First-principles data

Crystal, Symmetry, System, Functional, Remark, Result, lab value
Ti2CN, No. 123, "titanium-site tin (next to 2 C and 4 N), 1 of 16 replaced", DFT-PBE, -, "a 3.056 angstrom; cell parameter along the c axis 4.309 angstrom; ⟨dNN⟩ (dopant site, 6-fold coordination) 2.203 angstrom; per-atom volume change ΔV/V0 2.174 %", -
Mg2Si, No. 225, "magnesium-site aluminum, 1 of 32 replaced", MACE-MPA-0 (machine-learned potential), -, substitutional energy 0.41 eV, -
GeSi5, No. 2, "germanium-site antimony, 1 of 4 replaced", SCAN, -, calculated widest DOS gap near the Fermi level EF 0.671 eV; calculated energy separation between the highest filled and lowest empty states 0.000 eV, -
InGaAl2P4, No. 156, "neutral phosphorus on the indium site, 32-atom supercell, referenced to the pure elements", TPSS, doubtful: it includes the strain energy of another functional's geometry, defect formation enthalpy ΔHf 1.64 eV, -
PtCuAl4, Cmme, "(110) surface, 4.5 Å film", DFT (r2SCAN), -, WF 4.44 eV, -
Ga6PAs5, P3m1, -, PBEsol+D3(BJ), -, calculated widest DOS gap near the Fermi level EF 0.673 eV; calculated energy separation between the highest filled and lowest empty states 0.673 eV, -
AgTcO4, No. 88, -, DFT (LDA), -, volume per atom 12.2 Å³/atom, "volume = 13.84 Å³/atom (100 K, diffraction)"
B2 CoGa, No. 221, "(110)-oriented surface, 10.2 Å thick film", DFT-PBE, -, WF 4.81 eV, -
HfTaNbC3, No. 107, "(110)-oriented surface, 6.8 Å thick film", DFT-PBE, -, nearest-neighbor distance averaged over all atoms 2.187 angstrom; vertical distance between the film's topmost and bottommost nuclei 4.631 angstrom; min. internuclear distance 2.087 angstrom, -
CoNi2Si6, No. 164, "(10-10)-oriented surface, 6.6 Å thick film", DFT-PBE, -, WF 4.79 eV, -
rock-salt CaO, Fm-3m, -, HSE06@PBE, -, calculated Eg (direct) 6.030 eV, "smallest direct gap = 6.88 eV (NaCl type, single crystal, 2 K, direct gap at X point)"
NbWMo2S8, P3m1, -, DFT (LDA), -, mean density of states in a window of roughly ±0.4 eV centred on EF 0.187 states/eV per atom, -
NbCoNiSi2, I-4m2, "(100) surface, 7.1 Å film", DFT-PBE, -, WF 4.66 eV, -
Cs2SiCl2F4, No. 139, -, DFT (r2SCAN), -, ΔEf -2.88 eV per atom, -
SrMgF4, No. 123, -, DFT-PBEsol, -, calculated band gap 5.74 eV, -
HfPb2Si3N8, No. 6, -, r²SCANh, doubtful: it includes the strain energy of another functional's geometry, "energy of mixing ΔE_mix (reference states: Pb3Si3N8 and Hf3Si3N8, both in space group P-6) 1.651 meV atom⁻¹", -